| formula | symmetry | case | theory | remark | result | experiment |
|---|---|---|---|---|---|---|
| In2AlGa3P6 | P1 | - | PBEsol | - | formation energy per atom -0.4 eV per atom | - |
| tetragonal W2SiP | P4mm | - | SOGGA11 | without LO-TO splitting | ω_max(Γ) 350 cm^-1 | - |
| monoclinic Zn3Al | C2/m | +1% biaxial strain in the (010) plane | HSE06 | - | calculated band gap 0.0 eV | - |
| InGa4PAs4 | R3m | -0.75% biaxial strain in the (0001) plane | PET-OMAD-S+D3(BJ) (machine-learned potential) | - | frequency of the lowest Γ-point optical mode (negative values denote imaginary frequencies) 33.40 cm^-1 | - |
| MgScTi2N | P4/mmm | - | r2SCAN | - | room-temperature resistivity 30 μΩ-cm | - |
| cubic HgF2 (mercury(II) fluoride) | Fm-3m | - | HSE06 | - | calculated direct gap E_g,dir 2.876 eV | - |
| trigonal CaAg2S2 | P-3m1 | - | PBEsol | - | harmonic average of the effective mass of holes over crystal directions 0.359 m_0; arithmetic mean of the Voigt and Reuss shear moduli 30.36 GPa; VRH Young's modulus 79.72 GPa; C11 114.2 GPa; C12 55.07 GPa | - |
| ScZrTe | P4/nmm | - | AM05 | doubtful: it includes the strain energy of another functional's geometry | formation energy per atom -0.8 eV per atom | - |
| orthorhombic B5N3As2 | Imm2 | - | PET-MAD-S 1.6 (machine-learned potential) | - | bulk modulus B 205 GPa | - |
| trigonal CoCu2In2 | P3m1 | - | PBEsol+DMFT | - | max. long-lived d moment (PM state) 0.469 Bohr magnetons; largest unscreened (instantaneous) d-shell local moment 1.441 Bohr magnetons; m*/m_band 1.528 | - |
| orthorhombic ordered SrSe0.25Te0.5S0.25 | Cmmm | - | HISS+SOC | - | harmonic average of the effective mass of holes over crystal directions 0.370 m_0; arithmetic mean of the Voigt and Reuss shear moduli 26.52 GPa; VRH Young's modulus 65.37 GPa; highest Γ-point phonon frequency of the simulation cell 177.8 cm^-1; energy relative to the composition-weighted average of Sr4SeTe3 and Sr4SeS3 in their Cmmm forms 60.59 meV per atom; Poisson's ratio (Voigt–Reuss–Hill average) 0.232 | - |
| trigonal MgAu2ZnAl | P3m1 | - | r²SCAN+SOC | - | cell volume per atom 18 Å3/atom | - |
| tetragonal LiBa4CuC2O10 | I-42m | +0.75% uniaxial strain along [100] | PBEsol | - | calculated band gap 1.1 eV | - |
| rhombohedral Ag5Pd | R32 | - | HSE06 | - | N(E) within ~0.2 eV of E_F 0.232 states/eV per atom | - |
| tetragonal MnFe2Co3 | P4/mmm | - | r2SCAN | - | cell volume per atom 12 Å3/atom | - |
| orthorhombic SrMg2Ti2O7 | Imm2 | -1% uniaxial strain along [100] | r2SCAN | without LO-TO splitting | ω_max(Γ) 778 cm^-1 | - |
| tetragonal ordered Cs0.25K0.25Rb0.5AgTe | I4mm | - | MACE-MPA-0 (machine-learned potential) | - | formation energy per atom -0.6 eV per atom | - |
| orthorhombic AgCd2GaSe4 | Pmn21 | on the lattice of AgCd2GaS4 | HSE06 | - | calculated direct gap E_g,dir 1.854 eV | unstrained AgCd2GaSe4 (Pmn21): band gap 1.7 eV (293 K, optical absorption edge) |
| rhombohedral MgSiS3 | R-3 | - | r2SCAN | - | formation energy per atom -1.0 eV per atom | - |
| tetragonal MoPt2Ni | P4/mmm | - | WC | - | total magnetic moment per atom 0.4 μB per atom | - |
| V3HfCN3 | I4mm | - | AM05 | - | N(E) within ~0.2 eV of E_F 0.783 states/eV per atom | - |
| MoF3 | C2/m | - | r²SCAN+rVV10 | - | mean distance between the fluorine site and the 2 closest atoms 2.036 Å | - |
| monoclinic ordered AlSi0.25Ge0.75P | Cm | -2% biaxial strain in the (001) plane | r2SCAN | without LO-TO splitting | ω_max(Γ) 461 cm^-1 | - |
| orthorhombic Li2MgBr4 | Cmmm | - | rVV10 | - | frequency of the lowest Γ-point optical mode (negative values denote imaginary frequencies) 68.70 cm^-1 | - |